Calculated properties

AuCdAs (space group P3m1) was studied in hybrid DFT (HSE06) (remark: doubtful: it relaxed to a cell whose proportions differ from the given one's by over 8%), where its volume equals 21.5 Å³/atom. Within hybrid DFT (HSE06), Sn4GeSe5 (space group I4, #79) is found to have a volume of 26.7 Å³/atom. SNF (space group P-421c, #114) (at 1 GPa) was studied in rVV10, where its volume equals 13.9 Å³/atom. PtCu3Al4 (space group P4/mmm, #123) was studied in optB86b-vdW, where its volume equals 13.7 Å³/atom. Within AM05, Sr2HfSnO6 (space group C2/m, #12) is found to have a volume of 13.6 Å³/atom. TaWSe3S (space group Pm) (+1.5% biaxial strain in the (001) plane) was studied in r2SCAN+D3(BJ), where its volume equals 21.0 Å³/atom. Co2Al2Si (space group P-3m1, #164) (-2% uniaxial strain along [0001]) was studied in DFT (r2SCAN), where its volume equals 12.5 Å³/atom. Sc2NiIr (space group Cmmm) was studied in hybrid DFT (HSE06), where its volume equals 16.2 Å³/atom. Within DFT (r2SCAN), Fe4Al3Si (space group P4/mmm, #123) (remark: doubtful: it relaxed to a cell whose proportions differ from the given one's by over 8%) is found to have a volume of 11.8 Å³/atom. Cd2ScPd2 (space group C2/m, #12) was studied in DFT (r2SCAN), where its volume equals 17.9 Å³/atom. CsRb2Au3 (space group P4/mmm) was studied in DFT (r2SCAN), where its volume equals 35.9 Å³/atom. As measured, unstrained Nb (Im-3m) has a volume of 17.98 Å³/atom (diffraction). Within r2SCAN+rVV10, omega-Nb (space group P6/mmm) (+3% uniaxial strain along [1-100]) is found to have a volume of 18.8 Å³/atom.